DFT results

We ran SevenNet-l3i5 (machine-learned potential) on Ti2CrN3 in Immm and found that its softest optical mode frequency at q = 0 (negative if unstable) is 67.25 1/cm.

When MnZnS2 in Cm (-2% biaxial strain in the (010) plane) is calculated with PET-OMat-S (machine-learned potential), the mean atomic volume is 20.7 Å3/atom.

We ran DFT (PBEsol) on TiCo in Pm-3m (-4.5% biaxial strain in the (001) plane, other dimensions held) (remark: not the ground state; doubtful) and found that its spin polarisation in the vicinity of the Fermi level is 5.12 % and its largest local magnetic moment (spin contribution) is 0.280 Bohr magnetons.

When Mg2Cd4ZnSe7 in R3m is calculated with PET-OMAD-S (machine-learned potential), the ΔHf is -0.75 eV per atom.

When Pb2HfTiO6 in Amm2 is calculated with DFT (PBEsol) (remark: without LO-TO splitting), the top zone-centre optical mode is 728 1/cm.

We ran vdW-DF-cx on MnSnTa2O8 in C2/m ((110)-layered antiferromagnetic order) and found that its largest local magnetic moment (spin contribution) is 4.491 Bohr magnetons and its energy referenced to the solution from a ferromagnetic initial guess is -4.77 meV per Mn atom.

We ran DFT (PBE) on TbMnIrAs2 in P4/nmm and found that its mean atomic volume is 18.4 Å3/atom.

When SnGe2C3 in Cc (P1 site ordering) is calculated with PET-MAD-S 1.6 (machine-learned potential), the B0 is 163 GPa.

We ran DFT (LDA) on CoNiCu in P3m1 (-1.5% (10-10) biaxial strain) and found that its mean atomic volume is 10.1 Å3/atom.

When AgGaSeS in I212121 is calculated with PBE0@PBE, the calculated energy gap is 2.51 eV. Experimentally, AgGaSeS (alloy, I-42d) has a band gap of 2.33 eV (nanostructure, UV-vis absorption edge extrapolation).

We ran DFT (PBE) on hexagonal Li3P and found that its softest optical mode frequency at q = 0 (negative if unstable) is 126.9 1/cm.

When InGaSeTe in P42/mcm is calculated with DFT (PBEsol), the relative energy vs. Ima2 ordering is 1.645 meV atom⁻¹.

When marcasite-type RuSb2 (+2% (001) biaxial strain) is calculated with DFT (r2SCAN), the softest optical mode frequency at q = 0 (negative if unstable) is 90.48 1/cm.

We ran DFT (LDA) on MnCrAl2 in Fm-3m and found that its C12 is 143.6 GPa, its C44 is 125.9 GPa, its largest local magnetic moment (spin contribution) is 2.145 Bohr magnetons, its Poisson's ratio (Voigt–Reuss–Hill average) is 0.302, its polycrystalline P-wave velocity is 7.093 km s⁻¹ and its speed of sound (shear waves, polycrystal) is 3.776 km s⁻¹.

We ran DFT (PBE) on Ba2RuTaO6 in P4/mmm and found that its magnetic moment per atom is 0.11 μ_B/atom.

We ran DFT (PBEsol) on Mg2Pd in P6222 and found that its ΔHf is -0.51 eV per atom.

We ran DFT (PBEsol) on FeTaO2Se2 in P2/m (+0.75% [001] uniaxial strain) and found that its lattice parameter a is 5.614 angstrom, its lattice parameter b is 3.066 angstrom, its cell length c is 5.674 angstrom, its crystal density is 7.530 g/cm^3, its average distance from each atom to its closest neighbor is 2.168 angstrom and its shortest bond length from Fe to its first coordination sphere is 2.140 angstrom.

We ran PET-OMat-S (machine-learned potential) on GaBP2 in R3m and found that its softest optical mode frequency at q = 0 (negative if unstable) is 126.5 1/cm.

When TaW6 in Fmmm (-2% (010) biaxial strain) is calculated with DFT (PBE), the lattice parameter a is 3.132 angstrom, the lattice parameter b is 4.609 angstrom, the cell length c is 31.00 angstrom, the crystal density is 19.06 g/cm^3, the average distance from each atom to its closest neighbor is 2.701 angstrom and the shortest bond length from Ta to its first coordination sphere is 2.755 angstrom.

When Mo3Sb7 in Im-3m (3 GPa) is calculated with DFT (PBE), the lattice parameter a is 9.581 angstrom, the crystal density is 8.610 g/cm^3, the average distance from each atom to its closest neighbor is 2.803 angstrom, the shortest bond length from Mo to its first coordination sphere is 2.791 angstrom, the maximum first-shell bond length around molybdenum is 3.019 angstrom and the relative volume change is -2.594 %. Measurements on Mo3Sb7 (Im-3m) at ambient pressure find a = 9.568 Å (polycrystal, diffraction).

We ran DFT (PBE) on Cu2AuSn in Fm-3m and found that its crystal density is 11.21 g/cm^3, its average distance from each atom to its closest neighbor is 2.772 angstrom, its lattice parameter a is 6.402 angstrom and its average nearest-neighbor distance at the 8-coordinate Cu site is 2.772 angstrom.

We ran RPBE on Ta2N in P-3m1 and found that its DOS near EF (about ±0.2 eV) is 0.409 states/eV per atom and its avg. Fermi velocity vF is 6.244 10⁵ m/s.

When ZrTiTa2Si2 in Amm2 (3 GPa) is calculated with SCAN, the calculated energy gap is 0.00 eV.

When TaNb2P3 in Cm (-1.5% [010] uniaxial strain) is calculated with MACE-MPA-0+D3(BJ) (machine-learned potential), the mean atomic volume is 15.0 Å3/atom.

We ran GFN1-xTB (tight binding) on ordered In0.75Ga0.25N in P-43m (-0.75% (001) biaxial strain) and found that its mean atomic volume is 16.0 Å3/atom.

When Cu2InScO4 in P-3m1 is calculated with r2SCAN+D3(BJ), the C33 is 383.3 GPa, the C44 is 18.61 GPa, the Poisson's ratio (Voigt–Reuss–Hill average) is 0.366, the polycrystalline P-wave velocity is 6.087 km s⁻¹, the speed of sound (shear waves, polycrystal) is 2.800 km s⁻¹ and the Debye temperature from elastic constants is 399.0 K.

We ran DFT (PBE) on SnSTe in F-43m and found that its DOS near EF (about ±0.4 eV) is 0.336 states/eV per atom.

When CuCoS2 in R-3m is calculated with DFT (r2SCAN) (remark: doubtful: it includes the strain energy of another functional's geometry), the ΔHf is -0.40 eV per atom.

When SiGe7 in P-43m (+0.8% biaxial strain in the (111) plane) is calculated with DFT (LDA), the softest optical mode frequency at q = 0 (negative if unstable) is 79.27 1/cm.

When FeNi2 in I4/mmm is calculated with DFT (PBEsol) (remark: without LO-TO splitting), the top zone-centre optical mode is 296 1/cm.

We ran HSE06@PBE on ZnO in P42/mnm (-2.25% uniaxial strain along [100], other dimensions held) and found that its calculated energy gap is 2.64 eV. When unstrained ZnO (phase not stated) is measured, the band gap is 3.2 eV (near room temperature).

When YGaN2 in R-3m is calculated with DFT (PBEsol), the mean atomic volume is 11.8 Å3/atom.